First-principles data

At the HISS level, FeNb₂Se₆ (space group C2/m) shows a largest single-site spin moment (m_max) of 3.316 Bohr magnetons.
According to r²SCAN0, cesium tetrafluoromanganate(II) (space group I4/mmm) has a largest single-site spin moment (m_max) of 4.669 Bohr magnetons.
At the N12 level, AuFeClBr₃ (space group P1) shows a largest single-site spin moment (m_max) of 3.486 Bohr magnetons.
At the DFT-HSE06 level, FePd₄Au (space group Pmmm) (magnetic ordering: 90° spiral) shows a largest single-site spin moment (m_max) of 3.763 Bohr magnetons and a ΔE vs. the FM-start solution of 97.95 meV per Fe atom.
When unstrained Mn3WO6 (Ni3TeO6-type, R3) is measured, the ordered moment is 4.4 μB (for Mn, 5 K, neutron powder diffraction). At the LDA+U+SOC level, Mn3WO6 (space group R-3) (-0.5% uniaxial strain along [11-20]) (remark: not the ground state) shows a largest single-site spin moment (m_max) of 4.555 Bohr magnetons and a maximum on-site orbital magnetic moment (absolute value) of 0.019 Bohr magnetons.
At the DFT-HSE06 level, CsCrTe₂ (space group R3m) (biaxially strained by +0.5% in the (0001) plane) shows a largest single-site spin moment (m_max) of 3.366 Bohr magnetons.
At the DFT-r2SCAN level, Ag₂CrS₂F (space group P3̄m1) (uudd state) shows a largest single-site spin moment (m_max) of 2.845 Bohr magnetons and a total energy with respect to the solution started from parallel spins of 40.44 meV per Cr atom.
Measurements on MnO2 (P42/mnm) find an ordered moment of 2.34 μB (for Mn). At the MS0 level, γ-manganese(IV) oxide (space group C2/m) (remark: not the ground state) shows a largest single-site spin moment (m_max) of 2.743 Bohr magnetons.
When Lu2V2O7 (Fd-3m) at ambient pressure is measured, the ordered moment is 0.97 μB (powder, for V, 5 K, SQUID saturation moment per V). According to DFT-HSE06, pyrochlore Lu₂V₂O₇ (under 8 GPa pressure) has a largest single-site spin moment (m_max) of 0.994 Bohr magnetons.
At the PBE+U level, CoRuCrO₄ (space group Imma) shows a largest single-site spin moment (m_max) of 2.920 Bohr magnetons.
At the SCAN level, KMoOsO₆ (space group P312) (constrained to the KCrOsO₆ lattice) shows a largest single-site spin moment (m_max) of 2.016 Bohr magnetons.
At the GAM level, double perovskite Ba₂DySbO₆ shows a largest single-site spin moment (m_max) of 4.690 Bohr magnetons.
According to r²SCAN+rVV10, C₈H₂₄Cl₂CuN₄O₈ (space group P1̄) has a largest single-site spin moment (m_max) of 0.600 Bohr magnetons.
According to DFT-r2SCAN, neptunium(IV) bromide (space group I4₁/amd) (biaxially strained by +1.5% in the (100) plane) has a largest single-site spin moment (m_max) of 3.094 Bohr magnetons, an E_strained − E_unstrained of 2.908 meV per atom and an average in-plane stress (σxx + σyy)/2 (tensile > 0) of 0.939 GPa.
At the DFT-r2SCAN level, ordered TiBr₂.₅Cl₀.₅ (space group Amm2) (constrained to the Zr₂Br₅Cl lattice) shows a largest single-site spin moment (m_max) of 0.874 Bohr magnetons.
At the DFT-PBEsol level, CrFe₅Al₄ (space group P4/mmm) (uniaxial ε_[001] = +2.25%, ε⊥ = 0) shows a largest single-site spin moment (m_max) of 0.726 Bohr magnetons and a uniaxial stress (+ tensile, − compressive) of 6.346 GPa.
At the DFT-PBEsol level, VO (space group I-4m2) shows a largest single-site spin moment (m_max) of 1.376 Bohr magnetons.
At the DFT-PBEsol level, SrCrO2 (space group P4/mmm) (+1% biaxial strain in the (100) plane) shows a largest single-site spin moment (m_max) of 2.824 Bohr magnetons, an E_strained − E_unstrained of 1.852 meV per atom and an average in-plane stress (σxx + σyy)/2 (tensile > 0) of 2.477 GPa.
According to DFT-r2SCAN, Fe₂InGa₃Se₈ (space group C2) (ferromagnetic (001) planes stacked antiferromagnetically) has a largest single-site spin moment (m_max) of 3.242 Bohr magnetons.
According to DFT-HSE06, SrAu3Ni2 (space group P6/mmm) (remark: doubtful: the run may have ended in a false, metastable or unconverged electronic or spin state) has a largest single-site spin moment (m_max) of 0.686 Bohr magnetons.
In the lab, unstrained CuMnO2 (triclinic, magnetically ordered, P-1) shows an ordered moment of 3.05 μB (powder, for Mn, earlier neutron diffraction). According to MS2, CuMnO₂ (space group P1̄) (+1% uniaxial deformation along [100]) has a largest single-site spin moment (m_max) of 3.594 Bohr magnetons.
At the DFT-PBEsol level, Rb₂VF₄ (space group I4/mmm) (up-up-down spin configuration) shows a largest single-site spin moment (m_max) of 2.630 Bohr magnetons and an E − E(FM start) of -36.10 meV per V atom.
According to DFT-HSE06, SrCuMg₂F₈ (space group Cmmm) has a largest single-site spin moment (m_max) of 0.849 Bohr magnetons.
According to DFT-r2SCAN, CsKRhF₆ (space group P3m1) (strained +1.5% in shear between [0001] and [11̄00]) has a largest single-site spin moment (m_max) of 0.749 Bohr magnetons, an E_strained − E_unstrained of 0.143 meV per atom and a shearing stress (τ) of 0.182 GPa.